Crystal & Space group & System & Functional & Remark & Result & experiment \\
\hline
nickel monoboride & Pm$\bar{3}$m, cubic & - & SevenNet-l3i5 (machine-learned potential) & - & isotropic aggregate V$_{P}$ 7.213 km/s; transverse elastic wave velocity in the polycrystal 1.683 km/s; θ$_{D}$ from the mean sound velocity 290.5 K & - \\
WC-type niobium nitride & - & - & DFT-PBEsol & - & lowest zone-centre optic mode frequency (negative when imaginary) 525.2 1/cm & - \\
Sn2GeSi3N8 & C2 & +1.6% biaxial strain in the (001) plane & PET-OMat-S (machine-learned potential) & - & energy relative to the unstrained structure 7.034 meV atom⁻¹; mean biaxial stress (tension positive) 5.871 GPa & - \\
cubic SrHfO3 & Pm-3m & - & DFT-PBEsol & - & compression modulus 176 GPa & - \\
AsCoPdSb & Pmm2, orthorhombic & (001) plane strained biaxially by +1.2% & DFT (r2SCAN) & - & first-shell Pd bond distance (max.) 2.777 angstrom; strain along the (001) plane normal -1.406 % & - \\
ordered Si$_{0.5}$Sn$_{0.5}$O$_{2}$ & Cmmm, orthorhombic & - & DFT-PBEsol & - & cell volume per atom 10 Å³/atom & - \\
In4Al4As7Sb & Pm & +0.5% biaxial strain in the (001) plane & HSE06@PBE & - & computed E$_{g}$ (direct) 0.894 eV & - \\
NbO$_{5}$Ta & Pmn2$_{1}$, orthorhombic & uniaxial strain ∥ [001]: +2% & DFT-PBE & - & cell volume per atom 14 Å³/atom & - \\
TiTaC2 & R-3m & on the lattice of HfTaC2 & RPBE & - & DOS within ~0.2 eV of E$_{F}$ 0.331 states/eV per atom; ⟨v$_{F}$⟩ 6.296 10⁵ m/s & - \\
MgZnSi2O6 & R3 & - & rigid-ion Morse (force field) & - & cell volume per atom 9 Å³/atom & - \\
IGZO & R3m, rhombohedral & (0001) plane strained biaxially by -2% & DFT-PBE & - & cell volume per atom 12 Å³/atom & - \\
Ru$_{3}$Sb & Pmmn, orthorhombic & - & AM05 & - & DOS within ~0.2 eV of E$_{F}$ 0.984 states/eV per atom & - \\
B$_{2}$C$_{4}$Lu$_{2}$Ni$_{3}$ & Cmmm, orthorhombic & - & DFT-PBE & - & cell volume per atom 9 Å³/atom & - \\
ordered InP$_{0.5}$Sb$_{0.5}$ & R3m, rhombohedral & uniaxial strain ∥ [0001]: +1.5% & DFT-PBEsol & - & DOS within ~0.2 eV of E$_{F}$ 0.051 states/eV per atom; energy relative to the unstrained structure 1.532 meV atom⁻¹; σ (uniaxial, tension positive) 1.284 GPa & - \\
O$_{9}$Pb$_{3}$TiZr$_{2}$ & Pm, monoclinic & (001) plane strained biaxially by +1% & DFT-PBEsol & - & cell volume per atom 14 Å³/atom & - \\
ordered Sn$_{0.5}$Ge$_{0.25}$Si$_{0.25}$ & P$\bar{4}$m2, tetragonal & pressure: 6 GPa & PBE+D3 & without LO-TO splitting & top zone-centre optical mode 366 1/cm & - \\
H$_{3}$Mg$_{3}$Sb & Pm$\bar{3}$m, cubic & - & DFT (LDA) & without LO-TO splitting & top zone-centre optical mode 577 1/cm & - \\
cubic perovskite thallium manganese fluoride & - & uniaxial strain ∥ [001]: +0.75% & TPSS & - & largest local magnetic moment (spin contribution) 4.487 Bohr magnetons & unstrained TlMnF3 (Pm-3m): ordered moment 4.9 μB (for Mn, neutron powder diffraction) \\
AsBi$_{2}$ClSc$_{2}$ & P3m1, trigonal & - & r2SCAN+D3(BJ) & - & E$_{form}$ -0.7 eV/atom & - \\
HfNbSi$_{4}$Ti$_{2}$ & Pmm2, orthorhombic & pressure: 6 GPa & PET-MAD-S 1.6 (machine-learned potential) & doubtful: the cell's symmetry or starting geometry may have kept it from a lower structure & cell volume per atom 15 Å³/atom & - \\
CuRuTaTi & F$\bar{4}$3m, cubic & pressure: 2 GPa & DFT (r2SCAN) & - & DOS within ~0.2 eV of E$_{F}$ 0.665 states/eV per atom; ⟨v$_{F}$⟩ 2.711 10⁵ m/s & - \\
MoW3S8 & Imm2 & - & GFN1-xTB (tight binding) & - & harmonic mean of the directional hole effective masses 0.753 mₑ & - \\
AsNa$_{2}$PRe$_{2}$ & P4mm, tetragonal & (001) plane strained biaxially by +3% & DFT-PBE & - & strain along the (001) plane normal -2.390 % & - \\
HfO$_{8}$Ti$_{2}$V & Cm, monoclinic & - & DFT-PBE & doubtful & electron band mass 5.79 mₑ & - \\